Q: What does PET-OMat-S (machine-learned potential) give for LiN3 (space group R-3m) (remark: without LO-TO splitting)?
A: The highest zone-center phonon frequency is 2266 cm-1.
As measured, LiN3 (C2/m) has a highest zone-centre phonon of 2092 cm⁻¹ (infrared-active asymmetric azide stretch).